Simulation summary

Within PBEsol, magnesium sulfate in Pmn21 is found to have a bulk elastic modulus of 78 GPa. In the lab, MgSO4 (Cmcm) shows a bulk modulus of 64.11 GPa (neutron powder diffraction to 6.4 GPa at room temperature).

Within r2SCAN+D3(BJ), AuOCl in P-1 (remark: without LO-TO splitting) is found to have a top zone-centre optical mode of 636 cm⁻¹.